DFT results

## tetragonal scheelite NaO<sub>4</sub>I, under biaxial strain of -1.5% in the (001) plane
PET-OMAD-S+D3(BJ) (machine-learned potential) results
average volume per atom: 13.5 A^3/atom
measured: unstrained NaO4I (I41/a): volume = 14.18 Å³/atom (diffraction)

## monoclinic Cu<sub>2</sub>Sc<sub>2</sub>S<sub>3</sub>Se (No. 5), under an applied pressure of 1.5 GPa
DFT-PBEsol results
average volume per atom: 20.6 A^3/atom

## LaMnO3 (Pnma), +0.8% biaxial strain in the (001) plane
SevenNet-l3i5 (machine-learned potential) results
average volume per atom: 12.9 A^3/atom
measured: unstrained LaMnO3 (Pnma): volume = 12.24 Å³/atom (298 K, diffraction)

## β-titanium
DFT-r2SCAN results
average volume per atom: 17.2 A^3/atom
measured: volume = 17.68 Å³/atom (298 K, diffraction)

## In2AlP3 (P3m1)
PET-MAD-S 1.6+D3(BJ) (machine-learned potential) results
average volume per atom: 23.6 A^3/atom

## monoclinic HfMoZrTiO<sub>8</sub> (No. 3)
CHGNet 0.3.0 (machine-learned potential) results
average volume per atom: 13.6 A^3/atom

## Y4MgZnS8 (F-43m), at 0.5 GPa
AM05 results
average volume per atom: 23.8 A^3/atom

## cubic Cu<sub>3</sub>HgC (No. 221), under biaxial strain of -2.4% in the (001) plane
MACE-MPA-0 (machine-learned potential) results
average volume per atom: 12.5 A^3/atom

## rhombohedral ZnMn<sub>4</sub>O<sub>8</sub> (No. 166)
WC results
average volume per atom: 10.6 A^3/atom

## In3GaP4 (R3m)
WC results
average volume per atom: 24.5 A^3/atom

## hexagonal Co<sub>2</sub>PSb (No. 187)
DFT (LDA) results
average volume per atom: 13.8 A^3/atom

## hexagonal WMoN<sub>2</sub> (No. 194), uniaxially strained by +2% along [1-100]
MACE-MPA-0 (machine-learned potential) results
average volume per atom: 10.0 A^3/atom

## Cd2ZnTe3 (Imm2), +0.75% uniaxial strain along [001]
DFT-PBEsol results
average volume per atom: 32.0 A^3/atom

## trigonal SrSnMoO<sub>6</sub> (No. 149)
DFT-r2SCAN results
average volume per atom: 14.5 A^3/atom

## berlinite (AlPO4) (P3121), at 15 GPa
PET-OMat-S (machine-learned potential) results
average volume per atom: 10.4 A^3/atom
measured: AlPO4 (P3121) at ambient pressure: volume = 12.86 Å³/atom (diffraction)

## tetragonal indium (No. 139), under biaxial strain of +3% in the (001) plane
DFT-PBE results
average volume per atom: 28.2 A^3/atom
measured: unstrained In (I4/mmm): volume = 26.02 Å³/atom (diffraction)

## hexagonal TaVN<sub>2</sub> (No. 174), uniaxially strained by -0.75% along [0001]
DFT-PBE results
average volume per atom: 10.4 A^3/atom

## rhombohedral BiFeO3 (R3c), +2.4% biaxial strain in the (0001) plane
DFT-PBEsol results
average volume per atom: 12.4 A^3/atom
measured: unstrained BiFeO3 (R3c): volume = 12.36 Å³/atom (296 K, diffraction)

## Cd2HgS2Se (P3m1), at 1.5 GPa
SevenNet-0+D3(BJ) (machine-learned potential) results
average volume per atom: 26.0 A^3/atom

## cubic lithium chloride (No. 216)
PBE+D3 results
average volume per atom: 20.0 A^3/atom
measured: LiCl (Fm-3m): volume = 17.00 Å³/atom (diffraction)

## orthorhombic BaPbHf<sub>2</sub>O<sub>6</sub> (No. 25), uniaxially strained by +0.8% along [001]
MACE-MPA-0+D3(BJ) (machine-learned potential) results
average volume per atom: 14.6 A^3/atom

## cubic V<sub>6</sub>RhCo<sub>6</sub>Ga<sub>16</sub> (No. 225)
DFT-PBE results
average volume per atom: 13.9 A^3/atom

## orthorhombic AsGa<sub>2</sub>N<sub>3</sub> (No. 44)
DFT-PBEsol results
average volume per atom: 12.6 A^3/atom

## rhombohedral Nb<sub>3</sub>Mo<sub>3</sub>PtAl (No. 146), uniaxially strained by +2% along [0001]
PET-OMAD-S (machine-learned potential) results
average volume per atom: 16.1 A^3/atom

## tetragonal SrPd<sub>2</sub>PAs (No. 99)
DFT-PBEsol results
average volume per atom: 18.6 A^3/atom

## monoclinic In<sub>2</sub>Ga<sub>2</sub>PAs<sub>3</sub> (No. 6), under biaxial strain of -3.6% in the (001) plane
PET-OMat-S (machine-learned potential) results
average volume per atom: 24.6 A^3/atom

## rhombohedral HTaS<sub>3</sub> (No. 160), under an applied pressure of 2 GPa
DFT-r2SCAN results
average volume per atom: 21.7 A^3/atom

## Pt3Zn3AlSn (Amm2), at 6 GPa
DFT-PBE results
average volume per atom: 15.3 A^3/atom

## tetragonal Na<sub>2</sub>NiO<sub>2</sub> (No. 139)
MACE-MPA-0 (machine-learned potential) results
remark: doubtful: it relaxed to a cell whose proportions differ from the given one's by over 8%
average volume per atom: 20.1 A^3/atom
measured: Na2NiO2 (Cmc21): volume = 11.84 Å³/atom (diffraction)

## trigonal platinum disulfide (No. 164)
optB88-vdW results
remark: doubtful: it relaxed to a cell whose proportions differ from the given one's by over 8%
average volume per atom: 19.1 A^3/atom
measured: volume = 18.26 Å³/atom (diffraction)

## ruthenium
DFT (LDA) results
average volume per atom: 13.2 A^3/atom
measured: volume = 13.55 Å³/atom (diffraction)

## rhombohedral AuZn (No. 166)
DFT-PBEsol results
average volume per atom: 15.6 A^3/atom
measured: AuZn (Pm-3m): volume = 15.48 Å³/atom (diffraction)